Simulation summary

CH7N7O4 (Pc), biaxial ε∥ = +0.75%, (001) plane / HSE06+D3 / V/N 9 Å3/atom; vs experimental value: unstrained CH7N7O4 (Pc): volume 9.59 Å³/atom (293 K, diffraction)
PtPd3Te2Se6 (P1) / GGA-PBEsol / calculated E_gap 0.0 eV
Zr4W (I4/m) / GAM / V/N 22 Å3/atom
Mg2ScAs2 (P-3m1), ε_biax = -3% in the (10-10) plane, all other strains zero / HSE06+D3(BJ) / density of electronic states g(E) within roughly 0.2 eV on either side of the Fermi level 0.337 states/eV per atom / total energy per atom referenced to zero strain 20.59 meV per atom / mean biaxial stress (tension positive) -6.052 GPa
C6H9BF3NO (P21/c) / r²SCAN+D3(BJ) / K0 16 GPa
ZnBi2O6 (Pnnm) / GGA-PBEsol (remark: doubtful: two programs disagree under PBEsol) / strong-absorption onset (α = 10 μm⁻¹) 1.260 eV / n at 589 nm 2.479
In4SnSe4 (Pa-3) / GGA-PBEsol / electron effective mass m* 0.11 m0
Ta5W2 (C2/m) / r²SCAN / calculated E_gap 0.0 eV
NbWMoS6 (Cm) / r²SCAN+rVV10 / volumetric mass density 5.659 g/cm3 / average nearest-neighbour interatomic distance 2.410 angstrom / unit-cell parameter a 12.30 angstrom / b-axis lattice constant 3.240 angstrom / cell parameter along the c axis 9.639 angstrom / lattice parameter β (conventional cell) 120.3 deg
Ca2Ir2Al7Cd (P2/m), at the lattice parameters of Ba2Ir2Al7Cd / r²SCAN / average nearest-neighbour interatomic distance 2.685 angstrom / average Ca-site bond length (13 nearest neighbors) 3.553 angstrom
RuPd4CoSi3 (Amm2) / HSE / density of electronic states g(E) within roughly 0.2 eV on either side of the Fermi level 0.390 states/eV per atom
Y2V2O7 (Fd-3m), biaxial ε∥ = +0.75%, (111) plane / SevenNet-0 (machine-learned potential) / V/N 12 Å3/atom
InAl2 (P-3m1), -2% biaxial strain in the (0001) plane / r²SCAN / calculated E_gap 0.0 eV
MnFe3Ni8 (Fmmm), +4.5% shear deformation between [001] and [010] / EV93 / density of electronic states g(E) within roughly 0.4 eV on either side of the Fermi level 0.864 states/eV per atom / degree of spin polarisation around EF -45.12 % / largest single-site spin moment (m_max) 3.132 μB
C6Al2Cl10N2S4 (P-1), uniaxially strained by +2% along [001], zero transverse strain / DD-r²SCANH / calculated lowest direct bandgap 2.576 eV
VHg5Ag2 (I4/mmm) / PBEsol+DMFT / largest long-lived d-shell local moment in the paramagnetic state 3.820 μB / largest instantaneous d-electron local moment 3.959 μB